Simulation summary

HSE06@PBE gives rhombohedral BiAlO$_3$ (-1.5% (0001) biaxial strain) a calculated band-gap energy of 4.04 eV.

PW91 gives TiIn$_3$O$_6$ (titanium indium oxide) (No. 146) a calculated band-gap energy of 0.00 eV.

DFT (PBE) predicts that Zr$_2$SiAs (No. 31) has a calculated band-gap energy of 0.00 eV.

DFT (PBE) predicts that TaWN$_2$ (tantalum tungsten nitride) (No. 44) (applied [100]–[001] shear of +2.25%) has a calculated band-gap energy of 0.00 eV.

DFT (PBEsol) predicts that CoAl2 (P-3m1) has a lowest Γ-point phonon frequency excluding acoustic modes (imaginary reported as negative) of 173.5 cm-1.

DFT (PBEsol) predicts that 4H-SiC has an atomic volume of 10.4 A^3/atom. In the lab, SiC (27-layer polytype, R3m) shows a volume of 10.34 Å³/atom (diffraction).

DFT (r2SCAN) predicts that cubic GeTe (No. 225) has an enthalpy of formation of 0.01 eV per atom. In experiments on GeTe (R3m), the formation enthalpy is -0.173 eV/atom (298 K).

DFT (PBEsol) gives Pb$_3$CdSn$_2$S$_6$ (lead cadmium tin sulfide) (No. 65) a D(E) averaged from about 0.4 eV below to about 0.4 eV above E$_F$ of 0.060 states/eV per atom.